Calculated properties

When Zn₃SSe₂ (P3m1) is calculated with SevenNet-0 (machine-learned potential), the formation energy is -0.74 eV per atom.

When a nanosheet of GeBi₂Se₂Te₂ is calculated with PBE (remark: doubtful: it includes the strain energy of another functional's geometry), the formation energy is -0.23 eV per atom.

We ran SevenNet-l3i5 (machine-learned potential) on Ba₂Sb₂O₅ (P2₁/c) and found that its formation energy is -2.05 eV per atom.

When Li₂Mn₅Si₄O₁₄ (P1) is calculated with PBE+U, the formation energy is -2.68 eV per atom.

When SnZrNb2S8 (P3m1) is calculated with LDA (remark: doubtful: it includes the strain energy of another functional's geometry), the formation energy is -1.10 eV per atom.

When Sr₂Mn₃Ge₅ (Ibam) is calculated with PBE, the formation energy is -0.24 eV per atom.

We ran PBE on Sn₂GeS₃ (P3̄m1) and found that its formation energy is -0.34 eV per atom.

When SrCaScTcO6 (F-43m) is calculated with MACE-MPA-0 (machine-learned potential), the formation energy is -2.73 eV per atom.

When Hf₂TiNbO₈ (P2) is calculated with PBEsol, the formation energy is -3.23 eV per atom.

When Y2ScAlO6 (P-6m2) is calculated with PBEsol, the formation energy is -3.50 eV per atom.

We ran PBE on cubic potassium metaniobate and found that its formation energy is -2.52 eV per atom. Measurements on KNbO3 (orthorhombic perovskite, Amm2) find a formation enthalpy of -1336 kJ/mol (powder, 298 K, oxide melt solution calorimetry with thermochemical cycle).

When As2Sb2Se3Te3 (Cm) is calculated with SevenNet-0+D3(BJ) (machine-learned potential), the formation energy is -0.14 eV per atom.